| Crystal | Space group | Case | Method | V/N [Å^3/atom] | measured |
|---|---|---|---|---|---|
| InN | - | - | r2SCAN | 15.6 | volume 15.39 Å³/atom (diffraction) |
| rhombohedral SnCdO3 | R32 | - | PBE | 13.3 | - |
| In2GaAl2N5 | R3m | - | PET-OMat-S (machine-learned potential) | 13.0 | - |
| rhombohedral Cu3BiS3 | R-3 | (0001) biaxial strain, ε = +0.8% | PET-OMAD-S+D3(BJ) (machine-learned potential) | 17.3 | unstrained Cu3BiS3 (P212121): volume 19.26 Å³/atom (diffraction) |